compound & symmetry & case & experiment & functional & remark & result \\
\hline
Hf$_6$TaB$_7$ & C2/m & - & - & GGA-PBE & - & enthalpy of formation -0.46 eV/atom \\
ordered GaSe$_{0.75}$S$_{0.25}$ & - & two-dimensional structure & - & r²SCAN & - & electron band mass 0.25 m0 \\
Ba$_2$HfPbO$_6$ & P4/mmm & - & - & MACE-MPA-0 (machine-learned potential) & - & cell volume per atom 15.6 A^3/atom \\
TiMoCN & P3m1 & +0.5% uniaxial strain along [1-100] & - & GGA-PBE & - & a 2.945 angstrom; lattice parameter c 11.04 angstrom; D$_{calc}$ 6.820 g/cm^3; ⟨d$_{NN}$⟩ 2.161 angstrom; shortest bond length from Ti to its first coordination sphere 2.127 angstrom; largest Ti–ligand distance in the first coordination shell 2.237 angstrom \\
LuPdIn & P-62m & - & - & optB88-vdW & - & electronic density of states near the Fermi level (within about 0.2 eV) 0.640 states/eV per atom \\
PdTe$_2$ (palladium ditelluride) & Pbca & - & PdTe2 (P-3m1): volume 23.90 Å³/atom (113 K, diffraction) & rVV10 & - & cell volume per atom 25.8 A^3/atom \\
Zr$_2$WMoS$_8$ & P3m1 & at 3 GPa & - & PBE+D3(BJ) & - & a 3.300 angstrom; lattice parameter c 23.29 angstrom; D$_{calc}$ 5.434 g/cm^3; ⟨d$_{NN}$⟩ 2.470 angstrom; shortest bond length from Zr to its first coordination sphere 2.505 angstrom; largest Zr–ligand distance in the first coordination shell 2.514 angstrom \\
ordered P$_2$S$_{1.5}$Se$_{1.5}$ & Cm & +1.2% biaxial strain in the (001) plane & - & PBE+D3(BJ) & - & strain energy E$_s$ 1.308 meV atom⁻¹; mean in-plane normal stress in the tension-positive convention 1.044 GPa \\
hexagonal cadmium telluride & - & +1% biaxial strain in the (0001) plane & CdTe (P63mc): band gap 1.47 eV (film, UV-Vis absorption) & HSE06@PBE & - & computed direct gap E$_g$,dir 1.257 eV \\
CoAgCu$_4$ & Cm & - & - & LDA & doubtful: it includes the strain energy of another functional's geometry & enthalpy of formation 0.25 eV/atom \\
Al$_2$NP & P3m1 & - & - & HSEsol & - & computed band gap 0.19 eV \\
WCo2Ni2Si7 & R3m & -1% biaxial strain in the (0001) plane & - & SevenNet-l3i5 (machine-learned potential) & - & strain energy E$_s$ 1.820 meV atom⁻¹; mean in-plane normal stress in the tension-positive convention -2.156 GPa \\